{"formula": "zinc oxide (ZnO)", "sg": "F-43m", "case": "at 5 GPa", "experiment": "ZnO (zinc-blende, F-43m) at ambient pressure: a = 4.47 Å; ZnO (zincite, P63mc) at ambient pressure: density = 5.675 g/cm³ (at STP)", "xc": "DFT-PBEsol", "lattice parameter a [angstrom]": 4.503, "theoretical density [g/cm³]": 5.920, "mean nearest-neighbour distance [angstrom]": 1.950, "distance from zinc to the closest atom in its first coordination shell [angstrom]": 1.950, "longest Zn bond length in the first coordination shell [angstrom]": 1.950, "change in cell volume [%]": -3.108}
{"formula": "PdTe2", "sg": "P-3m1", "case": "at 1 GPa", "experiment": "PdTe2 (Cd(OH)2 type, P-3m1) at ambient pressure: a = 4.037, c = 5.126 Å (293 K, X-ray powder diffraction); PdTe2 (CdI2 type, P-3m1) at ambient pressure: density = 8.29 g/cm³ (polycrystal)", "xc": "DFT-PBEsol", "lattice parameter a [angstrom]": 4.027, "c [angstrom]": 5.035, "theoretical density [g/cm³]": 8.492, "mean nearest-neighbour distance [angstrom]": 2.691, "distance from palladium to the closest atom in its first coordination shell [angstrom]": 2.691, "longest Pd bond length in the first coordination shell [angstrom]": 2.691}
{"formula": "NaCl-type potassium iodide", "experiment": "a = 7.05 Å (298 K), density = 3.12 g/cm³ (NaCl type)", "xc": "DFT-PBEsol", "lattice parameter a [angstrom]": 7.014, "theoretical density [g/cm³]": 3.195, "mean nearest-neighbour distance [angstrom]": 3.507, "mean I–neighbor distance (6 nearest neighbors) [angstrom]": 3.507}
{"formula": "hcp cadmium", "experiment": "a = 2.979, c = 5.616 Å (hcp, polycrystal, 298 K, powder x-ray diffraction), density = 8.65 g/cm³ (distorted hexagonal)", "xc": "DFT-PBEsol", "lattice parameter a [angstrom]": 3.012, "c [angstrom]": 5.287, "theoretical density [g/cm³]": 8.986, "mean nearest-neighbour distance [angstrom]": 3.012, "distance from cadmium to the closest atom in its first coordination shell [angstrom]": 3.012, "longest Cd bond length in the first coordination shell [angstrom]": 3.164}
{"formula": "indium nitride (InN)", "case": "-1.6% biaxial strain parallel to (0001)", "experiment": "unstrained InN (hexagonal, P63mc): a = 3.54, c = 5.705 Å; unstrained InN (wurtzite, P63mc): density = 6810 kg/m³ (300 K)", "xc": "DFT-PBEsol", "lattice parameter a [angstrom]": 3.484, "c [angstrom]": 5.793, "theoretical density [g/cm³]": 7.027, "mean nearest-neighbour distance [angstrom]": 2.143, "distance from indium to the closest atom in its first coordination shell [angstrom]": 2.143, "longest In bond length in the first coordination shell [angstrom]": 2.158}
{"formula": "rock-salt hafnium nitride", "sg": "Fm-3m", "experiment": "a = 4.52 Å (fcc), density = 13.8 g/cm³", "xc": "DFT-PBEsol", "lattice parameter a [angstrom]": 4.502, "theoretical density [g/cm³]": 14.02, "mean nearest-neighbour distance [angstrom]": 2.251, "mean Hf–neighbor distance (6 nearest neighbors) [angstrom]": 2.251}
{"formula": "D022 titanium trialuminide", "experiment": "a = 3.85 Å (tI8), density = 3.4 g/cm³", "xc": "DFT-PBEsol", "lattice parameter a [angstrom]": 3.815, "c [angstrom]": 8.556, "theoretical density [g/cm³]": 3.436, "mean nearest-neighbour distance [angstrom]": 2.698, "distance from aluminum to the closest atom in its first coordination shell [angstrom]": 2.698, "longest Al bond length in the first coordination shell [angstrom]": 2.866}
{"formula": "GaAlBAs3", "sg": "P3m1", "case": "+2% biaxial strain in the (11-20) plane", "xc": "DFT-PBEsol", "lattice parameter a [angstrom]": 3.842, "c [angstrom]": 9.666, "theoretical density [g/cm³]": 4.535, "mean nearest-neighbour distance [angstrom]": 2.279, "distance from aluminum to the closest atom in its first coordination shell [angstrom]": 2.405, "longest Al bond length in the first coordination shell [angstrom]": 2.483}
{"formula": "NiAs-type nickel antimonide", "case": "at 20 GPa", "experiment": "NiSb (NiAs type, P63/mmc) at ambient pressure: a = 3.94, c = 5.14 Å; NiSb (breithauptite, P63/mmc) at ambient pressure: density = 8.74 g/cm³ (X-ray density)", "xc": "DFT-PBEsol", "lattice parameter a [angstrom]": 3.769, "c [angstrom]": 4.871, "theoretical density [g/cm³]": 9.999, "mean nearest-neighbour distance [angstrom]": 2.465, "distance from antimony to the closest atom in its first coordination shell [angstrom]": 2.494, "longest Sb bond length in the first coordination shell [angstrom]": 2.494}
{"formula": "GaBPSb", "sg": "P3m1", "xc": "DFT-PBEsol", "lattice parameter a [angstrom]": 3.742, "c [angstrom]": 6.268, "theoretical density [g/cm³]": 5.097, "mean nearest-neighbour distance [angstrom]": 2.148, "distance from phosphorus to the closest atom in its first coordination shell [angstrom]": 1.982, "longest P bond length in the first coordination shell [angstrom]": 1.982}
{"formula": "SrAl2Si2", "sg": "P-3m1", "experiment": "a = 4.19, c = 7.429 Å (trigonal CaAl2Si2-type, powder XRD)", "xc": "DFT-PBEsol", "lattice parameter a [angstrom]": 4.175, "c [angstrom]": 7.323, "theoretical density [g/cm³]": 2.970, "mean nearest-neighbour distance [angstrom]": 2.642}
{"formula": "α-Zr", "sg": "P63/mmc", "experiment": "a = 3.231, c = 5.148 Å, density = 6.5 g/cm³ (α, hcp, 298 K)", "xc": "DFT-PBEsol", "lattice parameter a [angstrom]": 3.183, "c [angstrom]": 5.117, "theoretical density [g/cm³]": 6.746, "mean nearest-neighbour distance [angstrom]": 3.150, "min. NN distance for Zr [angstrom]": 3.150}
{"formula": "rock-salt ScAs", "sg": "Fm-3m", "experiment": "a = 5.46 Å (NaCl type)", "xc": "DFT-PBEsol", "lattice parameter a [angstrom]": 5.411, "theoretical density [g/cm³]": 5.027, "mean nearest-neighbour distance [angstrom]": 2.705}
{"formula": "2H-LiNbS2", "sg": "P63/mmc", "experiment": "a = 3.331, c = 12.9 Å", "xc": "DFT-PBEsol", "lattice parameter a [angstrom]": 3.329, "c [angstrom]": 12.80, "theoretical density [g/cm³]": 4.435, "mean nearest-neighbour distance [angstrom]": 2.489, "distance from niobium to the closest atom in its first coordination shell [angstrom]": 2.478, "longest Nb bond length in the first coordination shell [angstrom]": 2.478}
{"formula": "fluorite calcium fluoride", "case": "at 5 GPa", "experiment": "CaF2 (CaF2 type, Fm-3m) at ambient pressure: density = 3.18 g/cm³; CaF2 (Fm-3m): a = 5.46 Å (host lattice for dilute Eu2+ doping)", "xc": "DFT-PBEsol", "lattice parameter a [angstrom]": 5.335, "theoretical density [g/cm³]": 3.415, "mean nearest-neighbour distance [angstrom]": 2.310, "distance from calcium to the closest atom in its first coordination shell [angstrom]": 2.310, "longest Ca bond length in the first coordination shell [angstrom]": 2.310, "change in cell volume [%]": -4.962}
{"formula": "Sc2InN3", "sg": "I4/mmm", "case": "-1.2% uniaxial deformation along [001]", "xc": "DFT-PBEsol", "lattice parameter a [angstrom]": 3.206, "c [angstrom]": 13.50, "theoretical density [g/cm³]": 5.906, "mean nearest-neighbour distance [angstrom]": 2.203, "distance from scandium to the closest atom in its first coordination shell [angstrom]": 2.171, "longest Sc bond length in the first coordination shell [angstrom]": 2.267}